Formula  Symmetry  System  Theory  Remark  Result  experimental value
Si4 Sr1 Zn4 Zr1  #99  -  r²SCAN  doubtful  density of states within about 0.2 eV of the Fermi level 0.280 states/eV per atom  -
ordered Zr0.5Ti0.5S2  #115  P = 8 GPa  PBE  -  computed band gap 0.00 eV  -
Pb4 S1 Se1 Te2  #6  -  HSE03  -  computed smallest direct gap 0.921 eV  -
NiAs-type aluminum phosphide  #194  +0.5% isotropic strain within the (0001) plane  PBEsol  -  lowest optical phonon at the zone centre (negative if imaginary) 184.3 cm⁻¹  -
Ce2 O6 Ti1  #164  -  PBEsol  -  elastic constant C33 283.0 GPa; elastic constant C44 116.4 GPa; Poisson's ratio (Hill average) 0.321; longitudinal speed of sound in a polycrystal 6.844 km/s; transverse speed of sound in a polycrystal 3.516 km/s; elastic Debye temperature 515.2 K  -
Al4 S2 Se1 Te1  #156  -  PET-MAD-S 1.6+D3(BJ) (machine-learned potential)  -  shear modulus (Hill average) 18.88 GPa; Young's modulus (Hill average) 47.13 GPa; elastic constant C11 96.79 GPa; elastic constant C12 26.52 GPa; elastic constant C13 10.22 GPa; elastic constant C33 34.22 GPa  -
Re1 S2 Se2 Ti1  #156  P = 1.5 GPa  SCAN  -  density of states within about 0.2 eV of the Fermi level 0.714 states/eV per atom  -
manganese bismuth  #194  +2.4% isotropic strain within the (0001) plane  SevenNet-l3i5 (machine-learned potential)  -  energy relative to the unstrained cell 6.194 meV/atom; mean in-plane stress, positive in tension 1.750 GPa  -
beta-triniobium octabromide  -  +1% isotropic strain within the (0001) plane  LDA  -  energy relative to the unstrained cell 1.794 meV/atom; mean in-plane stress, positive in tension 1.277 GPa  -
O3 Ti1 Y1  #221  -  PBE  -  volume 11.7 Å³/atom  O3 Ti1 Y1 (Pnma): volume 11.55 Å³/atom (293 K, diffraction)
Li2 Nb1 O6 Ta1  #148  -  PBEsol  -  lattice constant a 5.166 Å; lattice constant c 13.73 Å; density 6.025 g/cm³; mean distance to the nearest neighbour 1.982 Å; shortest distance from Li to its first shell of neighbours 1.992 Å; longest distance from Li to its first shell of neighbours 1.992 Å  -
C4 Sc1 Ti3  #65  -  MACE-MPA-0 (machine-learned potential)  -  volume 10.8 Å³/atom  -
Mo1 N2 Ti1  #187  -  PET-OMat-S (machine-learned potential)  without LO-TO splitting  highest zone-center phonon 628 cm-1  -
Hf1 Si4 V1 W2  #25  -  PET-OMat-S (machine-learned potential)  -  shear modulus (Hill average) 63.70 GPa; Young's modulus (Hill average) 170.5 GPa; Poisson's ratio (Hill average) 0.339; longitudinal speed of sound in a polycrystal 5.213 km/s; transverse speed of sound in a polycrystal 2.575 km/s; elastic Debye temperature 346.5 K  -
Co3 Ru1 Si8  #166  P = 4 GPa  LDA  -  volume 12.6 Å³/atom  -
BaSrBi4O12  P2/m  -  PBEsol  -  mean distance from the Bi site to its 6 nearest neighbours 2.118 Å  -